First-principles data

hafnium disulfide (HfS2) [No. 166] by rev-vdW-DF2 => calculated band gap 0.88 eV [expt.: HfS2 (P-3m1): band gap 2.02 eV (300 K, transmittance and thermoreflectance)]
GaAlAs2 [No. 156] by LDA => calculated band gap 0.72 eV
NbWAl6 [Cmmm] by HSE => calculated band gap 0.00 eV
MgNa2SnTe4 [I-4] by HSE (remark: doubtful: it relaxed to a cell whose proportions differ from the given one's by over 8%) => calculated band gap 2.26 eV
In2AlP2As [No. 156], ε_biax = +1.6% in the (0001) plane, all other strains zero by HSE => calculated band gap 1.27 eV
C2Cl3N [No. 36], pressurized to 3 GPa by N12-SX => calculated band gap 5.73 eV
MgLu2S3 [No. 164] by GGA-PBEsol => calculated band gap 0.00 eV
Mg2Zn3SSe4 [No. 160], -3% (10-10) biaxial strain by HSE => calculated band gap 2.69 eV
Co3Ni3GeSi5 [Pmm2] by LDA => calculated band gap 0.00 eV
WIr4 [No. 87] by LDA => calculated band gap 0.00 eV
CrAsSiO [No. 59], ferromagnetic alignment by HSE => calculated band gap 0.00 eV
Ti4TaAl5 [No. 123], -0.8% (001) biaxial strain by SCAN+rVV10 => calculated band gap 0.00 eV